Within r2SCAN+rVV10, Y_Sc (5-fold site) in rhombohedral scandium zinc oxide Sc2Zn2O5 in R3m (1 out of 8) is found to have a theoretical widest band gap in the vicinity of the Fermi level of 2.840 eV and a theoretical highest occupied to lowest unoccupied eigenvalue gap of 2.840 eV.

trigonal rubidium nickel indium chloride RbNiInCl6 in P312 was studied in HSE06, where its theoretical widest band gap in the vicinity of the Fermi level equals 4.662 eV, its theoretical highest occupied to lowest unoccupied eigenvalue gap equals 4.662 eV and its maximum local spin moment equals 1.702 μB.

Within r2SCAN, N_O in tetragonal MoOBr4 in I4 (1 out of 5) is found to have a theoretical widest band gap in the vicinity of the Fermi level of 0.766 eV and a theoretical highest occupied to lowest unoccupied eigenvalue gap of 0.000 eV.

Within RS-DDH, Fe_Ag (site 2 of 2) in orthorhombic Ag3PSe4 in Pmn2_1 (1 out of 12) (remark: doubtful) is found to have a theoretical widest band gap in the vicinity of the Fermi level of 0.562 eV.

Within HSE06, triclinic CrGe2F6 in P-1 is found to have a theoretical widest band gap in the vicinity of the Fermi level of 3.308 eV, a theoretical highest occupied to lowest unoccupied eigenvalue gap of 3.308 eV and a maximum local spin moment of 3.357 μB.

Within LDA, neutral V_H in monoclinic KPO2H2 in C2/c (24 atoms per supercell) (remark: doubtful) is found to have a theoretical widest band gap in the vicinity of the Fermi level of 2.062 eV.

Within HISS, orthorhombic ordered Cd0.5Zn0.5S0.75Se0.25 in Amm2 is found to have a theoretical widest band gap in the vicinity of the Fermi level of 2.515 eV and a theoretical highest occupied to lowest unoccupied eigenvalue gap of 2.515 eV.

Neutral V_Mg (site 2 of 2) in monoclinic magnesium lead tin sulfide Mg2PbSnS4 in P2/m (32 atoms per supercell) was studied in PBE0, where its theoretical widest band gap in the vicinity of the Fermi level equals 1.486 eV and its theoretical highest occupied to lowest unoccupied eigenvalue gap equals 1.486 eV.

Within BEEF-vdW, Ru_Al in tialite (Al2TiO5) (1 out of 12) (remark: doubtful) is found to have a theoretical widest band gap in the vicinity of the Fermi level of 1.451 eV.

Within HSE06, Pb_In (site 3 of 3) in triclinic In6AlPSb6 in P1 (1 out of 12) is found to have a theoretical widest band gap in the vicinity of the Fermi level of 0.238 eV and a theoretical highest occupied to lowest unoccupied eigenvalue gap of 0.000 eV.

Neutral V_Se (site 2 of 6) in a sheet of ordered PtS0.5Se1.5 (36 atoms per supercell) was studied in WC, where its theoretical widest band gap in the vicinity of the Fermi level equals 0.583 eV and its theoretical highest occupied to lowest unoccupied eigenvalue gap equals 0.583 eV.

O_N (next to 3 Mg and 3 Mo) in trigonal ordered Mg0.5Zn0.5MoN2 in P-3m1 (1 out of 16) was studied in LDA, where its theoretical widest band gap in the vicinity of the Fermi level equals 0.539 eV and its theoretical highest occupied to lowest unoccupied eigenvalue gap equals 0.000 eV.

Within r2SCAN+D3(BJ), stannite Cu2HgSiTe4 is found to have a theoretical widest band gap in the vicinity of the Fermi level of 0.310 eV and a theoretical highest occupied to lowest unoccupied eigenvalue gap of 0.310 eV.

Neutral V_O (site 2 of 2) in orthorhombic scandium chromium oxide ScCrO3 in Pnma (40 atoms per supercell) was studied in HSE06 (remark: not the ground state), where its theoretical widest band gap in the vicinity of the Fermi level equals 1.384 eV, its theoretical highest occupied to lowest unoccupied eigenvalue gap equals 1.384 eV, its total spin moment per cell equals 24 μB and its maximum local spin moment equals 2.637 μB.

Within SCAN+rVV10, a neutral Cu vacancy in CuSO3 in C2/m (30-atom cell) is found to have a theoretical widest band gap in the vicinity of the Fermi level of 2.705 eV and a theoretical highest occupied to lowest unoccupied eigenvalue gap of 0.000 eV.

Neutral V_O (site 3 of 8) in monoclinic ordered Cd1.5Zn0.5SnO4 in Pm (28 atoms per supercell) was studied in HISS (remark: doubtful), where its theoretical widest band gap in the vicinity of the Fermi level equals 1.346 eV.

cubic francium silver bismuth chloride Fr2AgBiCl6 in Fm-3m was studied in revPBE0, where its theoretical widest band gap in the vicinity of the Fermi level equals 3.591 eV and its theoretical highest occupied to lowest unoccupied eigenvalue gap equals 3.591 eV.

Re_In (site 2 of 2) in gamma-InSe in R3m (1 out of 14) was studied in HSE06, where its theoretical widest band gap in the vicinity of the Fermi level equals 1.114 eV and its theoretical highest occupied to lowest unoccupied eigenvalue gap equals 1.114 eV. When undoped InSe (R3m) is measured, the band gap is 1.22 eV (modulated reflectance at room temperature).

Na_Ba in hexagonal BaGaBO3F2 in P6_3/m (1 out of 6) was studied in r2SCAN, where its theoretical widest band gap in the vicinity of the Fermi level equals 5.862 eV and its theoretical highest occupied to lowest unoccupied eigenvalue gap equals 0.000 eV.

Neutral V_S (site 2 of 3) in triclinic ordered Cd0.125Hg0.875S0.375Te0.625 in P1 (32 atoms per supercell) was studied in HSE06, where its theoretical widest band gap in the vicinity of the Fermi level equals 0.981 eV and its theoretical highest occupied to lowest unoccupied eigenvalue gap equals 0.981 eV.

Y_Ba in rhombohedral Ba2SrTeO6 in R-3 (1 out of 8) was studied in r2SCAN, where its theoretical widest band gap in the vicinity of the Fermi level equals 2.940 eV and its theoretical highest occupied to lowest unoccupied eigenvalue gap equals 0.000 eV.

Neutral V_S (2-fold site) in monoclinic Sb2S2Se in C2/m (30 atoms per supercell) was studied in HSE06+D3(BJ), where its theoretical widest band gap in the vicinity of the Fermi level equals 0.649 eV and its theoretical highest occupied to lowest unoccupied eigenvalue gap equals 0.440 eV. When Sb2S2Se (alloy, Pnma) is measured, the band gap is 1.42 eV (film, optical transmission).

ilmenite-type MgGeO3 in R-3 was studied in WC, where its theoretical widest band gap in the vicinity of the Fermi level equals 4.111 eV and its theoretical highest occupied to lowest unoccupied eigenvalue gap equals 4.111 eV. Experiment gives MgGeO3 (Pbca) an optical gap of 5.68 eV (polycrystal, 295 K, diffuse reflectance).

Within HISS+SOC, neutral V_Se (site 3 of 3) in orthorhombic Zn7Se6Te in Imm2 (28 atoms per supercell) is found to have a theoretical widest band gap in the vicinity of the Fermi level of 2.224 eV and a theoretical highest occupied to lowest unoccupied eigenvalue gap of 2.224 eV.